- HfV$_{2}$N$_{3}$ (I4/mmm, No. 139): GGA-PBEsol density 9.217 g/cm³, mean distance to the nearest neighbour 2.010 Å, lattice constant a 3.008 Å, lattice constant c 12.84 Å, mean distance from the V site to its 6 nearest neighbours 2.132 Å
- Sc$_{2}$Ge$_{2}$Te$_{5}$ (P$\bar{3}$m1, No. 164): DFT-LDA (remark: without LO-TO splitting) highest zone-center phonon 248 cm⁻¹
- NbW$_{2}$MoS$_{8}$ (Pmm2, No. 25): PBE+D3(BJ) volume 17.6 Å³ per atom
- NdZn$_{2}$Si$_{2}$ (I4/mmm, No. 139), at p = 2 GPa: GGA-PBEsol change in volume -2.123 %
- ScInN2 (I41/amd): PET-OMAD-S (machine-learned potential) shear modulus (Hill average) 108.7 GPa, Young's modulus (Hill average) 271.2 GPa, elastic constant C11 292.0 GPa, elastic constant C12 104.8 GPa, elastic constant C13 127.3 GPa, elastic constant C33 312.1 GPa
- Ba$_{2}$ZrSnO$_{6}$ (P4/mmm, No. 123): AM05 calculated smallest direct gap 2.593 eV; vs observed: BaZr0.5Sn0.5O3 (alloy, Pm-3m): band gap = 4.2 eV (UV-vis diffuse reflectance at room temperature)
- CuGe$_{2}$N$_{3}$ (Cmc2$_{1}$, No. 36), biaxially strained by -2.4% in the (001) plane, cell otherwise fixed: GGA-PBE calculated band gap 0.00 eV
- HfPbGeSiO$_{8}$ (P$\bar{1}$, No. 2): r²SCAN formation energy -2.27 eV per atom
- ordered SrW$_{0.5}$Mo$_{0.5}$O$_{3}$ (Fm$\bar{3}$m, No. 225): PBEsol+U density of states within about 0.2 eV of the Fermi level 0.166 states/eV per atom, spin polarisation near the Fermi level -99.98 %, largest spin moment on one atom 2.221 μB
- YScAl$_{2}$N$_{4}$ (P2/m, No. 10): DFT-LDA lattice constant a 5.286 Å, lattice constant b 3.095 Å, lattice constant c 5.361 Å, density 4.904 g/cm³, mean distance to the nearest neighbour 2.126 Å, β of the conventional cell 109.7 °
- KNaMnF$_{4}$ (P4/mmm, No. 123): PBE+U volume 16.2 Å³ per atom
- LiI (P6$_{3}$mc, No. 186): HSE06+D3(BJ) calculated smallest direct gap 5.373 eV; vs observed: LiI (P63mc): optical gap = 6.12 eV (film, exciton spectrum)
- InGaPAs (Pmm2): MACE-MPA-0+D3(BJ) (machine-learned potential) volume 24.3 Å³ per atom
- NaTaO$_{3}$ (R3c, No. 161): DFT-LDA volume 11.5 Å³ per atom; vs observed: NaTaO3 (Pnma): volume = 12.54 Å³/atom (diffraction)
- ordered LiTa$_{0.5}$Nb$_{0.5}$O$_{3}$ (R3, No. 146): GGA-PBEsol volume 10.5 Å³ per atom
- SnSSe, sheet: r²SCAN ionization energy 6.50 eV
- LaAuSb$_{2}$ (P4/nmm, No. 129): PET-OMat-S (machine-learned potential) volume 26.5 Å³ per atom; vs observed: volume = 25.66 Å³/atom (diffraction)
- Ti$_{4}$V$_{3}$N$_{7}$ (C2/m, No. 12): DFT-LDA volume 8.7 Å³ per atom
- zinc blende BaS: GGA-PBE volume 43.9 Å³ per atom; vs observed: BaS (Fm-3m): volume = 32.58 Å³/atom (diffraction)
- Fe3Co2Ni7 (Amm2): GGA-PBEsol lattice constant a 3.462 Å, lattice constant b 14.81 Å, lattice constant c 4.947 Å, density 9.112 g/cm³, mean distance to the nearest neighbour 2.445 Å, shortest distance from Fe to its first shell of neighbours 2.439 Å
- Zr$_{3}$Ta$_{3}$Sb$_{4}$ (Amm2, No. 38): r²SCAN (remark: doubtful: it includes the strain energy of another functional's geometry) formation energy -0.20 eV per atom
- Sb (P6$_{3}$/mmc, No. 194): PBE+D3(BJ) density 7.780 g/cm³, mean distance to the nearest neighbour 3.260 Å, lattice constant a 3.394 Å, lattice constant c 5.210 Å, shortest distance from Sb to another atom 3.260 Å; vs observed: a = 3.33, c = 5.23 Å (diffraction); Sb (R-3m): density = 6.69 g/cm³ (300 K)
- Au4In (P-6m2): GGA-PBEsol density of states within about 0.2 eV of the Fermi level 0.287 states/eV per atom
- HfZrO4 (P-4m2), -1.5% biaxial strain in the (100) plane: WC calculated smallest direct gap 4.163 eV